Calculated properties

Crystal; Symmetry; Case; Theory; Incompressibility [GPa]; observed
fcc Pb; -; -; EAM (force field); 50; bulk modulus = 43.4 GPa (fcc, adiabatic)
B2 Ga1 N2 P1; I4̄m2; +2.4% biaxial strain in the (001) plane; PBEsol; 189; -
As1 B3 P1 Sb1; Imm2; -; PET-OMAD-S (machine-learned potential); 131; -
C2 Hf2 N1 Ta1; P3̄m1; -; PBEsol; 293; -
zincblende ZnTe; -; -; LDA; 56; bulk modulus = 51 GPa
rock-salt NaBr; Fm-3m; at 6 GPa; PBE; 45; NaBr (Fm-3m) at ambient pressure: bulk modulus = 19.5 GPa (ultrasonic)
antiperovskite Rb₃AuO; -; -; PBEsol; 18; -
Cu2 Lu1 Si2; I4/mmm; -; PET-OMAD-S (machine-learned potential); 118; -
C1 Si1 W2; Pmm2; -; PBEsol; 263; -
C2 V1 W1; P6̄m2; -; r²SCAN; 343; -
Mo1 Si2 Zr1; R3̄m; -; PBEsol; 150; -
Al2 Ni1 Rh1; P4/mmm; -; LDA; 209; -
Lu1 Ru2 Sn1; Fm3̄m; -; PBEsol; 176; -
ordered Sc₀.₅In₀.₅N; P4/mmm; -; PBE; 178; -
Ta1 W2; I4/mmm; -; PBEsol; 283; -
rocksalt ScS; Fm3̄m; at 2.5 GPa; PET-OMAD-S (machine-learned potential); 114; -
ordered Hg₀.₅Zn₀.₅S₀.₅Se₀.₅; R3m; -; PBE; 52; -
As1 Si1 Ta1; P4/nmm; -; PBEsol; 175; -
B1 In1 N2; P4̄m2; -; PET-OMat-S (machine-learned potential); 198; -
N2 Ta1 V1; Imm2; -; PET-OMat-S (machine-learned potential); 335; -
Cu1 Rh3; Pm3̄m; -; PBE; 217; -
ordered GeS₀.₅Te₀.₅; R3m; -; rev-vdW-DF2; 39; -
Ga1 N2 Y1; P3m1; -; PBEsol; 130; -
antifluorite Li₂Se; -; -; LDA; 39; -